* I-Cu2WS4: rev-vdW-DF2 compression modulus 30 GPa
* Pb2W2N5 (space group C2/m): PET-OMAD-S (machine-learned potential) formation energy per atom -0.1 eV/atom
* TaRh2Al (space group P4/mmm): BEEF-vdW D(E) averaged from about 0.2 eV below to about 0.2 eV above E_F 0.533 states/eV per atom, mean Fermi velocity ⟨v_F⟩ 5.624 10⁵ m/s, Hill shear modulus 106.0 GPa, polycrystalline Young's modulus (Hill) 272.6 GPa, C11 371.2 GPa, C12 113.9 GPa
* MnSeO4 (space group Cmcm), -2.25% equibiaxial strain in (001), other strain components zero: hybrid DFT (HSE06) magnetic moment 0.8 Bohr magnetons per atom
* Lu6MnAs2 (space group P-62m): DFT (r2SCAN) D(E) averaged from about 0.2 eV below to about 0.2 eV above E_F 0.510 states/eV per atom, spin polarization near the Fermi level -21.87 %, maximum site-projected spin moment 3.243 μ_B
* Sr8Ir4CoPt3 (space group R3m): DFT (LDA) D(E) averaged from about 0.4 eV below to about 0.4 eV above E_F 0.734 states/eV per atom, spin polarization near the Fermi level -19.40 %, maximum site-projected spin moment 1.282 μ_B
* C22H18N4O6S2 (space group P21/c), +0.5% [100] uniaxial strain: rVV10 mean atomic volume 10 Å^3/atom; vs measured: unstrained C22H18N4O6S2 (P21/c): volume = 9.99 Å³/atom (123 K, diffraction)
* ScAgMo2O8 (space group P-3m1): DFT-PBEsol static k value 11
* NiAs-type ZrTe: PET-OMat-S (machine-learned potential) structural energy difference relative to the I41md form 66.42 meV per atom
* TiTeSe2 (space group Pm), +3.6% uniaxial strain along [100]: r²SCAN+D3(BJ) unit cell dimension a 5.692 Å, b 3.555 Å, c 9.511 Å, crystallographic density D_x 5.838 g/cc, mean NN distance 2.571 Å, shortest Ti–neighbor distance in the first coordination shell 2.592 Å
* CaCo3CuB (space group P6/mmm): DFT (LDA) magnetic moment 0.4 Bohr magnetons per atom
* Mg2ZrAg (space group I4/mmm): hybrid DFT (HSE06) D(E) averaged from about 0.2 eV below to about 0.2 eV above E_F 0.353 states/eV per atom
* Mg4PbP2Sb2 (space group P4/mmm): DFT (r2SCAN) (remark: doubtful: the average over energy may be far from the value at the Fermi level itself, and can even change the other way) D(E) averaged from about 0.2 eV below to about 0.2 eV above E_F 0.582 states/eV per atom
* Cr2GeN (space group P63/mmc), on the lattice of Ti2GeN: DFT (r2SCAN) mean NN distance 2.245 Å, ⟨d_NN⟩ (Cr site, 3-fold coordination) 2.090 Å
* Ag2CdSiSTe3 (space group Cm): r²SCAN+D4 calculated bandgap 0.7 eV
* CdZnSSe (space group P63mc), under biaxial strain of -1% in the (10-10) plane: Stillinger-Weber (force field) mean atomic volume 24 Å^3/atom
* ZrPt4S4Se6 (space group P3m1): r²SCAN+D3(BJ) crystallographic density D_x 7.818 g/cc, mean NN distance 2.491 Å, unit cell dimension a 3.668 Å, c 26.87 Å, ⟨d_NN⟩ (Zr site, 6-fold coordination) 2.616 Å
* YReNi4 (space group F-43m), on the lattice of YMnNi4: DFT (r2SCAN) mean NN distance 2.567 Å, ⟨d_NN⟩ (Re site, 16-fold coordination) 2.887 Å
* Cd5SeTe4 (space group I-4): DFT-PBEsol crystallographic density D_x 5.806 g/cc, mean NN distance 2.729 Å, unit cell dimension a 10.13 Å, c 6.412 Å, ⟨d_NN⟩ (Cd site, 4-fold coordination) 2.777 Å
* SrB2PtO6 (space group R-3): SevenNet-0 (machine-learned potential) (remark: without LO-TO splitting) highest phonon wavenumber at q = 0 (without LO–TO splitting) 1180 cm-1
* MgFe2B2 (space group I4/mmm): DFT (r2SCAN) (remark: not the ground state; doubtful) lowest Γ-point phonon frequency excluding acoustic modes (imaginary reported as negative) 238.7 cm-1
* La4Ru4AlGa (space group C2), under biaxial strain of +2.4% in the (100) plane: AM05 D(E) averaged from about 0.2 eV below to about 0.2 eV above E_F 0.489 states/eV per atom
* Mg2ZnGeO4 (space group C2/m): WC effective mass of electrons 0.75 m₀
* FePtPdNi (space group P2/m): EAM (force field) compression modulus 193 GPa
* SrTaBiO6 (space group P312): DFT-PBEsol (remark: without LO-TO splitting) highest phonon wavenumber at q = 0 (without LO–TO splitting) 696 cm-1
* C14H16Cu2N8S4 (space group P-1), under 1.5 GPa pressure: rVV10 lowest Γ-point phonon frequency excluding acoustic modes (imaginary reported as negative) 65.83 cm-1
* ordered WS0.75Se1.25 (space group Pm), under biaxial strain of -1.6% in the (001) plane: MS2 direction-averaged hole mass m_h (harmonic mean) 0.883 m₀
* PdNiGe2 (space group P21/m): DFT (r2SCAN) mean atomic volume 15 Å^3/atom
* Zr4Fe2Pt2SbAs3 (space group C2): PET-MAD-S 1.6 (machine-learned potential) mean atomic volume 19 Å^3/atom
* Ru8Cu (space group I4/mmm): DFT-PBEsol (remark: without LO-TO splitting) highest phonon wavenumber at q = 0 (without LO–TO splitting) 250 cm-1
* Ba2GaVO6 (space group Fm-3m): DFT-PBEsol calculated lowest direct bandgap 1.605 eV
* Mo4Al (space group I4/m): PET-OMat-S (machine-learned potential) C44 109.8 GPa, ν_H 0.309, longitudinal wave velocity of the polycrystalline aggregate 6.248 km/s, transverse sound velocity v_t of the polycrystalline aggregate 3.285 km/s, elastic Debye temperature θ_D 438.0 K